FeF3 (Fd-3m): theory against experiment

Volume: calculated: r²SCAN+U+rVV10 17.24 Å³/atom; r²SCAN+U 17.39 Å³/atom; PBE 17.86 Å³/atom; PBE+U 18.03 Å³/atom; r2SCAN 17.27 Å³/atom | expt.: 17.20 Å³/atom (diffraction)